r2SCAN, from the optical spectrum predicts that AlB2-type LuB2 [P6/mmm] has a conduction-electron plasma energy of 5.84 eV.
r2SCAN+rVV10, from the optical spectrum predicts that Sc2RhBr2 [P-3m1] has a conduction-electron plasma energy of 2.20 eV.
r2SCAN+rVV10, from the optical spectrum gives rhombohedral Cu1 In3 Pt1 Sn1 [R3m] a conduction-electron plasma energy of 6.89 eV.
r2SCAN, from the optical spectrum predicts that cubic Pt1 Zn1 Zr2 [Fm-3m] has a conduction-electron plasma energy of 4.75 eV.
PBEsol, from the optical spectrum gives cubic Ga1 Mg1 Pd2 [Fm-3m] (wavelength: 633, thickness: 10) a conduction-electron plasma energy of 7.62 eV.
r2SCAN, from the optical spectrum gives NaPtB [Pbam] (wavelength: 413, thickness: 10) a conduction-electron plasma energy of 4.30 eV.
r2SCAN, from the optical spectrum gives hexagonal O1 Zr3 [P6322] (wavelength: 633, thickness: 10) a conduction-electron plasma energy of 2.44 eV.
r2SCAN, from the optical spectrum gives orthorhombic Br1 S1 Ti1 [Pmmn] a conduction-electron plasma energy of 3.41 eV.
r2SCAN+rVV10, from the optical spectrum gives hexagonal Hg4 I1 [P6/mmm] a conduction-electron plasma energy of 4.68 eV.
r2SCAN, from the optical spectrum gives NaW2O6 [I4/mmm] a conduction-electron plasma energy of 4.54 eV.
r2SCAN+rVV10, from the optical spectrum predicts that Ti2O3F [Amm2] has a conduction-electron plasma energy of 1.96 eV.
r2SCAN+rVV10, from the optical spectrum gives hexagonal C4 In2 K1 [P6/mmm] a conduction-electron plasma energy of 3.46 eV.
r2SCAN, from the optical spectrum predicts that orthorhombic P1 V1 Zr1 [Pnma] has a conduction-electron plasma energy of 2.77 eV.
r2SCAN, from the optical spectrum predicts that BaCd2Pb2 [I4/mmm] has a conduction-electron plasma energy of 3.72 eV.
r2SCAN, from the optical spectrum gives monoclinic Mo1 Nb1 S4 Tl4 [Pm] (wavelength: 633, thickness: 10) a conduction-electron plasma energy of 5.34 eV.
PBE, from the optical spectrum gives orthorhombic C4 Cu1 Sc3 [Immm] (wavelength: 633, thickness: 10) a conduction-electron plasma energy of 3.13 eV.
r2SCAN, from the optical spectrum gives PtTe2 [P-3m1] a conduction-electron plasma energy of 4.30 eV. As measured, it has a plasma energy of 3.43 eV (in the basal plane, 10 K, Drude-Lorentz fit to infrared conductivity).
r2SCAN, from the optical spectrum gives orthorhombic Au1 Cs1 K1 [Cmcm] a conduction-electron plasma energy of 2.38 eV.
r2SCAN, from the optical spectrum predicts that ThCu2Si2 [I4/mmm] has a conduction-electron plasma energy of 3.72 eV.
r2SCAN, from the optical spectrum gives tetragonal In7 Pt2 Y1 [I4/mmm] a conduction-electron plasma energy of 5.27 eV.
r2SCAN, from the optical spectrum gives hexagonal P4 Rh6 Sc1 [P-6] a conduction-electron plasma energy of 2.05 eV.
PBE, from the optical spectrum gives SrMg2Ag [Cmcm] (wavelength: 300, thickness: 10) a conduction-electron plasma energy of 4.42 eV.
PBEsol, from the optical spectrum predicts that trigonal C16 Hg1 K4 [P-3m1] (wavelength: 633, thickness: 10) has a conduction-electron plasma energy of 3.26 eV.
r2SCAN+rVV10, from the optical spectrum predicts that Ba3Mg2Au2Te2 [R-3m] (wavelength: 450, thickness: 10) has a conduction-electron plasma energy of 2.29 eV.
r2SCAN, from the optical spectrum predicts that orthorhombic Al2 Cu1 [Pnma] (wavelength: 633, thickness: 10) has a conduction-electron plasma energy of 8.09 eV.
PBEsol, from the optical spectrum gives hexagonal Ba1 Ge5 [P6/mmm] (wavelength: 800, thickness: 10) a conduction-electron plasma energy of 7.15 eV.
r2SCAN, from the optical spectrum predicts that TiTa4C5 [I4/m] has a conduction-electron plasma energy of 7.16 eV.
r2SCAN, from the optical spectrum gives hexagonal Ba1 P1 Pd1 [P-6m2] (wavelength: 633, thickness: 10) a conduction-electron plasma energy of 4.44 eV.
r2SCAN+rVV10, from the optical spectrum predicts that tetragonal Ac1 Li1 Sb2 Se1 [P4/nmm] has a conduction-electron plasma energy of 5.43 eV.
r2SCAN+rVV10, from the optical spectrum predicts that rhombohedral F6 Hg2 In1 Nb1 [R3] has a conduction-electron plasma energy of 2.92 eV.
r2SCAN, from the optical spectrum predicts that trigonal Ca2 N1 [P-3m1] has a conduction-electron plasma energy of 2.87 eV. As measured, Ca2 N1 (R-3m) has a plasma energy of 2.78 eV (Drude-Lorentz fit to reflectivity).
r2SCAN+rVV10, from the optical spectrum predicts that tetragonal Sb5 Si3 Zr4 [P-4m2] has a conduction-electron plasma energy of 3.83 eV.